Computed values

DFT-LDA predicts that bromoform (CHBr3) (#173) (at a pressure of 2 GPa) has a volume of 18.3 Å³ per atom.
r²SCAN gives Ba2Ag2Zn4GaPb (#5) (ε_[010] = -1.6%, uniaxial) a volume of 23.9 Å³ per atom.
MS-PBEl predicts that NpP (#225) has a volume of 21.6 Å³ per atom.
r²SCAN+rVV10 gives LaCoSn6 (#123) (at a pressure of 0.5 GPa) a volume of 25.7 Å³ per atom.
PET-MAD-S 1.6 (machine-learned potential) gives In3Ga4BSb8 (P3m1) (+2.4% uniaxial strain along [11-20]) a volume of 30.1 Å³ per atom.
GGA-PBEsol gives Au2SnBi (#187) (P-6m2-ordered, unlike-pair fraction 100%) a volume of 23.9 Å³ per atom.
MACE-MPA-0 (machine-learned potential) gives Ti2MnFeNi2Al2 (P-4m2) a volume of 12.4 Å³ per atom.
GGA-PBEsol gives Pt4Ni5 (#139) ((001) biaxial strain, ε = -0.8%) a volume of 12.5 Å³ per atom.
GGA-PBEsol predicts that LaOs2Hg2C (#123) has a volume of 18.0 Å³ per atom.
Measurements on TaNO (P21/c) find a volume of 10.76 Å³/atom (diffraction). HSE gives baddeleyite-type TaNO a volume of 10.6 Å³ per atom.
SevenNet-l3i5 (machine-learned potential) gives Na3CrH6 (#12) ((001) biaxial strain, ε = -1.5%) a volume of 11.4 Å³ per atom.
vdW-DF-cx predicts that Mn4AgC2As (#187) has a volume of 11.4 Å³ per atom.
SevenNet-l3i5 (machine-learned potential) predicts that HfVRuNi (#99) has a volume of 14.9 Å³ per atom.
r²SCAN predicts that Pb4Se3Te (#65) has a volume of 30.8 Å³ per atom.
GFN1-xTB (tight binding) predicts that Pb4CdSe5 (Immm) has a volume of 26.3 Å³ per atom.
r²SCAN+rVV10 gives Ca4Ni4Al (#12) ((010) biaxial strain, ε = -0.75%) a volume of 19.9 Å³ per atom.
r²SCAN predicts that MgTaAu6 (#123) has a volume of 17.6 Å³ per atom.
r²SCAN gives ScBi3Ru2O9 (#12) a volume of 13.1 Å³ per atom.
r²SCAN+rVV10 predicts that Mo2As3 (C2/m) (+2% uniaxial strain along [001]) has a volume of 17.4 Å³ per atom.
PET-OMat-S+D3(BJ) (machine-learned potential) gives Al3GaBP5 (#8) (ε_[001] = +1%, uniaxial) a volume of 18.3 Å³ per atom.
r²SCAN+rVV10 predicts that PdIn5 (#123) (ε_[110] = +0.75%, uniaxial) has a volume of 24.7 Å³ per atom.
r²SCAN predicts that GaAl4N2As3 (#119) has a volume of 17.2 Å³ per atom.
PET-OMat-S (machine-learned potential) gives HfZr3O8 (#121) ((100) biaxial strain, ε = +1.5%) a volume of 11.8 Å³ per atom.
In the lab, unstrained Au3Cu (Pm-3m) shows a volume of 17.07 Å³/atom (diffraction). EAM (force field) gives Au3Cu (#59) ((001) biaxial strain, ε = +1.6%) a volume of 15.4 Å³ per atom.
GGA-PBEsol gives In3BP4 (#44) a volume of 22.4 Å³ per atom.
BLYP predicts that antiperovskite Ti3AlN (ε_[001] = +1.2%, uniaxial) has a volume of 14.5 Å³ per atom.
In experiments on C28H22O2S4 (P21/c) at ambient pressure, the volume is 10.96 Å³/atom (173 K, diffraction). rVV10 gives C28H22O2S4 (#14) (at a pressure of 3 GPa) a volume of 9.2 Å³ per atom.
In experiments on HfPd3 (P63/mmc), the volume is 15.57 Å³/atom (diffraction). MACE-MPA-0 (machine-learned potential) predicts that D024 HfPd3 (P63/mmc) has a volume of 16.2 Å³ per atom.
PET-OMat-S (machine-learned potential) predicts that VNbO4 (#11) has a volume of 19.1 Å³ per atom.
r²SCAN gives NbCo (#10) a volume of 13.9 Å³ per atom.
GGA-PBEsol gives BaMg2Cu3 (#123) a volume of 18.8 Å³ per atom.
r²SCAN predicts that RbKH2S2O6 (#1) (ε_[001] = -1.5%, uniaxial) has a volume of 14.1 Å³ per atom.